Computed values

HSE06 gives rhombohedral ordered Mg0.6Cd0.2Zn0.2Te (No. 160) a calculated band gap of 2.1 eV.
r²SCAN+rVV10 gives Rb2(OH)2·H2O (P1) a net moment of 0.0 μB/atom.
PBEsol+DMFT at 600 K predicts that monoclinic Li2Mn3B2O7 (No. 9) (double counting: following, kelvin: 600) has a magnetic ions' share of the states at the poorer edge of the gap by DMFT, taken as 0 if there is no gap or a wide band sets it of 0.0 %.
r²SCANh predicts that K2Ru(NO)(NO2)2Cl3 (P21/m) has a volume of 19 Å³/atom. Experimentally, K2Ru(NO)(NO2)2Cl3 (P-1) has a volume of 18.68 Å³/atom (diffraction).
r²SCAN+D4 predicts that hexagonal arsenic pentafluoride (No. 194) has a density of 3.32 g/cm³ and an energy above competing phases of -226 meV/atom.
r²SCAN predicts that trigonal TiRu3Sn2 (No. 164) has a volume of 16 Å³/atom.
PBE predicts that orthorhombic manganese silicon nitride (No. 33) has a density of 4.30 g/cm³, an energy above competing phases of 53 meV/atom and a cohesive energy of 5.44 eV/atom. In the lab, it shows a density of 4.22 g/cm³ (β-NaFeO2 type, directly measured, not X-ray).
r²SCAN+rVV10 predicts that tetragonal CaMnSi (No. 129) has a density of 3.32 g/cm³, an energy above competing phases of -71 meV/atom and a cohesive energy of 4.03 eV/atom.
r²SCAN+rVV10 predicts that monoclinic AcSn2Br7 (No. 11) has a density of 5.33 g/cm³, an energy above competing phases of 26 meV/atom and a cohesive energy of 3.55 eV/atom.
r²SCAN+U gives monoclinic Cs9Ni8O17 (No. 8) (remark: the magnetic order is undecided) a largest atomic moment of 0.82 μB and a magnetisation of 0.12 T.
r²SCAN predicts that monoclinic BaZrB2O6 (No. 4) has a bulk modulus of 131 GPa.
r²SCAN+U gives Cs3CoO3(O2) (P-1) a lead of parallel spins over the best other order of -153 meV per magnetic atom.
HSE06 gives hexagonal BaNbS3 (No. 194) a calculated band gap of 0.0 eV.
PBE predicts that trigonal vanadium diselenide (No. 164) has a density of 5.09 g/cm³, a cohesive energy of 4.24 eV/atom and a states at Fermi level of 0.48 per eV per atom.
r²SCAN+rVV10 predicts that K2Fe4O7 (P-31m) has a largest atomic moment of 3.84 μB, a magnetisation of 0.00 T and a lead of parallel spins over the best other order of -401 meV per magnetic atom.
r²SCAN gives cubic carbon (No. 227) an energy of formation of 0.1 eV/atom. In the lab, it shows a formation enthalpy of 1.895 kJ/mol, or 0.01964 eV/atom (diamond, 298 K, relative to graphite).
r²SCAN gives hexagonal Re7CoN2 (No. 187) a calculated band gap of 0.0 eV.
r²SCAN0 predicts that orthorhombic LiBeCl3 (No. 20) has an energy of formation of -1.8 eV/atom.
PBE gives monoclinic CsAlS2 (No. 15) a calculated least direct gap of 3.36 eV.
r²SCAN predicts that trigonal NaCr2O4 (No. 147) has an energy of formation of -2.3 eV/atom.
r²SCAN+U predicts that tetragonal CeAl2PuO6 (No. 121) has a volume of 11 Å³/atom.
r²SCAN gives cubic ZrMnCoIr (No. 216) a density of 10.73 g/cm³, a cohesive energy of 5.74 eV/atom and a states at Fermi level of 0.31 per eV per atom.
HSEsol gives RaCaI4 (P2/c) a calculated band gap of 4.6 eV.
PBE+D3 predicts that orthorhombic phosphorus tribromide (No. 62) has a volume of 32 Å³/atom.
HSE06 gives monoclinic La2TaSbO8 (No. 3) a volume of 14 Å³/atom.
r²SCAN predicts that orthorhombic Ta3O7F (No. 65) has a density of 8.36 g/cm³, an energy above competing phases of 62 meV/atom and a cohesive energy of 7.16 eV/atom.
r²SCAN gives rhombohedral Na3Mg2Cd4P5 (No. 166) a density of 3.83 g/cm³, an energy above competing phases of 30 meV/atom and a cohesive energy of 2.47 eV/atom.
r²SCAN+rVV10 predicts that trigonal Pb3ScAl3O6(PO4)2 (No. 150) has a volume of 13 Å³/atom.
PBEsol gives tetragonal SrMnSiTe4 (No. 82) a net moment of 0.0 μB/atom.
r²SCAN+D4 predicts that triclinic Si2I5 (No. 2) has a density of 3.96 g/cm³ and an energy above competing phases of 14 meV/atom.
PBE predicts that tetragonal NdCo4B4 (No. 86) (remark: 4f moments left out) has a net moment of 0.0 μB/atom.
r²SCAN predicts that MgPdAu (Pnma) has a density of 11.18 g/cm³, a cohesive energy of 3.65 eV/atom and a states at Fermi level of 0.31 per eV per atom.